DFT results

Formula & Space group & System & observed & Functional & Remark & Average volume per atom [Å³ per atom] \\
\hline
ordered Hf0.5Zr0.5S2 & P-3m1 & pressure: 1 GPa & - & LDA & - & 20.3 \\
W3MoO12 & P4/mmm & -2.4% biaxial strain in the (110) plane & - & SevenNet-0 (machine-learned potential) & - & 14.0 \\
TiGeSi & C2/c & -0.8% (001) biaxial strain & - & PET-MAD-S 1.6 (machine-learned potential) & - & 14.6 \\
GeZrSi2O8 & I-4m2 & - & - & PBEsol & - & 10.2 \\
Mo3TiS8 & P-6m2 & - & - & rev-vdW-DF2 & - & 18.2 \\
ordered TaAs0.5P0.5 & Imm2 & [010] axis strained uniaxially by +4.5% & - & rev-vdW-DF2 & - & 16.8 \\
NaLaTi2O6 & I-42m & +2.4% (001) biaxial strain & - & SevenNet-0 (machine-learned potential) & - & 12.2 \\
HfO2 & Pca21 & - & HfO2 (P21/c): volume 11.53 Å³/atom (diffraction) & PET-MAD-S 1.6 (machine-learned potential) & - & 11.1 \\
PtCd2 & Fm-3m & - & - & MS2 & - & 21.3 \\
In2Cu3Sn2 & C2/m & - & - & PET-OMat-S (machine-learned potential) & doubtful & 20.0 \\
Sr2BiNbO6 & P4/mmm & - & - & PBE & - & 15.6 \\
CuLi2Sb & Fm-3m & - & - & SCAN & - & 15.4 \\
Na2RbBiI6 & Fm-3m & - & - & SevenNet-0 (machine-learned potential) & - & 53.0 \\
ordered CdS0.5Se0.5 & P4/mmm & - & - & PBE & - & 22.1 \\
TiN & Fm-3m & at 9 GPa & TiN (Fm-3m) at ambient pressure: volume 9.49 Å³/atom (diffraction) & PBEsol & - & 9.0 \\
ordered W0.5Mo0.5Al5 & P312 & +1% (0001) biaxial strain & - & EAM (force field) & - & 17.2 \\
NiSi2 & Fm-3m & - & volume 13.17 Å³/atom (diffraction) & SCAN & - & 13.0 \\
PbSi5C3Ge3 & P3m1 & - & - & GFN1-xTB (tight binding) & - & 17.7 \\
KYSn2O6 & P4/mmm & - & - & PET-OMAD-S (machine-learned potential) & - & 13.0 \\
La3FeAl2O9 & P4/mmm & - & - & PET-OMat-S (machine-learned potential) & - & 11.2 \\
NbCu & P-6m2 & - & - & r²SCAN & - & 15.1 \\
CdSiNSb & P3m1 & - & - & PBE & - & 21.8 \\
Ge3Si2C & P3m1 & +2% (11-20) biaxial strain & - & PBEsol & - & 18.7 \\
MgMnSeTe & Pmm2 & - & - & PBEsol+U & not the ground state & 29.2 \\